NbSnPb₂O₆ (P4/mmm), at 9 GPa | MACE-MPA-0 (machine-learned potential) | volume: 13 Å³/atom
CoCl₂, two-dimensional crystal | r2SCAN meta-GGA | largest spin moment on one atom: 2.608 μB
NbTaN₂ (P6̄m2), -2% biaxial strain in the (0001) plane | PET-OMAD-S (machine-learned potential) | energy relative to the unstrained cell: 16.87 meV/atom | mean in-plane stress, positive in tension: -13.60 GPa
BiPb₂PS₆ (C2/m) | GGA-PBE | volume: 24 Å³/atom
In₄PAsSb₂ (R3m), -0.5% biaxial strain in the (0001) plane | GGA-PBE | volume: 32 Å³/atom
TaScO₄ (P4̄m2), at 5 GPa | GGA-PBE | calculated band gap: 2.6 eV
PbBeSTe (R3m), +2.4% uniaxial strain along [11-20], other dimensions held | rev-vdW-DF2 | mean distance to the nearest neighbour: 2.380 Å | shortest distance from Pb to its first shell of neighbours: 2.826 Å | longest distance from Pb to its first shell of neighbours: 2.826 Å
Hf3ZrSe8, sheet, +3% uniaxial strain along a shortest lattice vector | GGA-PBE | mean distance to the nearest neighbour: 2.684 Å | height between the outermost atoms: 3.115 Å | shortest distance from Se to its first shell of neighbours: 2.680 Å | longest distance from Se to its first shell of neighbours: 2.723 Å | transverse strain in the plane: -0.605 %
FeRuTa₂ (P4/mmm) | RPBE | net moment: 0.4 μB/atom
C (R-3) | PET-MAD-S 1.6 (machine-learned potential) | volume: 6 Å³/atom; vs expt.: C (Fd-3m): volume 5.67 Å³/atom (313 K, diffraction)
SiGeO₄ (P2₁) | CHGNet 0.3.0 (machine-learned potential) | volume: 16 Å³/atom
Ge₃C (P4̄m2) | GFN1-xTB (tight binding) | volume: 18 Å³/atom
FeBiTe₃ (Pm3̄m) | DFT-LDA (remark: doubtful) | net moment: 0.3 μB/atom
BC8 Sn | DFT-LDA | density of states within about 0.2 eV of the Fermi level: 0.364 states/eV per atom
MoCoCu2 (Amm2) | SevenNet-0 (machine-learned potential) | shear modulus (Hill average): 43.98 GPa | Young's modulus (Hill average): 122.1 GPa | Poisson's ratio (Hill average): 0.388 | longitudinal speed of sound in a polycrystal: 5.085 km/s | transverse speed of sound in a polycrystal: 2.174 km/s | elastic Debye temperature: 314.6 K
HfTi3Ge2Si6 (P2), +0.75% biaxial strain in the (001) plane | MACE-MPA-0 (machine-learned potential) | energy relative to the unstrained cell: 1.558 meV/atom | mean in-plane stress, positive in tension: 2.170 GPa
Al₃Ga₂As₄Sb (R3m), +2.4% biaxial strain in the (10-10) plane | GFN1-xTB (tight binding) | energy relative to the unstrained cell: 8.341 meV/atom | mean in-plane stress, positive in tension: 2.372 GPa
GaZn₄CdOs₂ (R3̄m), at 16 GPa | GGA-PBE | calculated band gap: 0.0 eV
AgNaK₄Cl₆ (Cmmm), +3.38% shear strain between [010] and [001] | HSE06@PBE | calculated smallest direct gap: 5.158 eV
Ti₂HfBa₃O₉ (Pmm2), +1.6% biaxial strain in the (001) plane, other dimensions held | r2SCAN meta-GGA (remark: doubtful) | hole mass (harmonic mean over directions): 1.316 m_e | energy relative to the unstrained cell: 7.964 meV/atom
VCoSe₄ (Cmmm), at 5 GPa | DFT-LDA | volume: 17 Å³/atom
B₅N₂P₃ (Imm2) | GGA-PBE | energy of formation: -0.4 eV/atom
L12 Ni₃Ge (Pm3̄m) | DFT-LDA | bulk modulus: 244 GPa
HfZr₃O₈ (Pmm2), -1.5% uniaxial strain along [100] | GGA-PBEsol | mean electron mass: 0.80 m_e